InS (indium monosulfide) (No. 58), +1.2% biaxial strain in the (100) plane by PBE => V/N 26 A^3/atom; vs expt.: unstrained InS (Pnnm): volume = 23.29 Å³/atom (diffraction)
AlKSiO₄ (No. 159) by r²SCAN => V/N 14 A^3/atom; vs expt.: volume = 14.32 Å³/atom (diffraction)
SiO2 (P6222) by non-SCC DFTB (tight binding) => V/N 13 A^3/atom; vs expt.: volume = 13.23 Å³/atom (diffraction)
ZrHf₂CP (No. 160) by PBEsol => V/N 17 A^3/atom
zinc-blende InSb (F-43m), +2% uniaxial strain along [110] by PBE => V/N 37 A^3/atom; vs expt.: unstrained InSb (F-43m): volume = 33.98 Å³/atom (diffraction)
MgInGaSnN4 (Pm) by LDA => V/N 13 A^3/atom
Co₄RuSi₁₀ (No. 12), at 4 GPa by GFN1-xTB (tight binding) => V/N 14 A^3/atom
RbSO₂F (rubidium fluorosulfite) (No. 11), -1% biaxial strain in the (001) plane by PBEsol => V/N 19 A^3/atom; vs expt.: unstrained RbSO2F (P21/m): volume = 19.16 Å³/atom (diffraction)
Zn₅CdTe₆ (No. 156) by LDA => V/N 28 A^3/atom
PtCu (No. 187) by WC => V/N 14 A^3/atom
HFeO2 (Cmcm) by PBEsol (remark: not the ground state; doubtful: the cell's symmetry or starting geometry may have kept it from a lower structure) => V/N 8 A^3/atom; vs expt.: volume = 9.26 Å³/atom (diffraction)
GaInPAs (No. 160), -0.75% biaxial strain in the (0001) plane by GFN1-xTB (tight binding) => V/N 24 A^3/atom
Si₂CGe (No. 160), +0.5% uniaxial strain along [0001] by MACE-MPA-0 (machine-learned potential) (remark: doubtful: it relaxed to a cell whose proportions differ from the given one's by over 8%) => V/N 15 A^3/atom
ordered Sn₀.₂₅Ge₀.₅₆₂₅Si₀.₁₈₇₅ (No. 8), -2% biaxial strain in the (100) plane by MACE-MPA-0 (machine-learned potential) => V/N 25 A^3/atom
NiCu (I41/amd) by EAM (force field) => V/N 12 A^3/atom
InAg₂ (No. 194) by PBEsol => V/N 18 A^3/atom
ordered Si₀.₅Ge₀.₅ (No. 164), +0.8% biaxial strain in the (11-20) plane by BLYP => V/N 24 A^3/atom
NbTiHf₂O₈ (No. 8) by PBEsol => V/N 14 A^3/atom
Sn₄Ag₃Pd (No. 10) by PET-OMAD-S (machine-learned potential) => V/N 22 A^3/atom
VTaS₅ (No. 6) by LDA => V/N 19 A^3/atom
In₄As₃N (No. 215) by PBEsol => V/N 24 A^3/atom
Pb2SnTiO6 (P4mm) by PBEsol => V/N 13 A^3/atom
CsCl-type AuLu, +3% biaxial strain in the (001) plane by r²SCAN => V/N 22 A^3/atom; vs expt.: unstrained AuLu (Pm-3m): volume = 21.35 Å³/atom (diffraction)
TiZrSn₂O₆ (No. 99) by PET-MAD-S 1.6 (machine-learned potential) => V/N 14 A^3/atom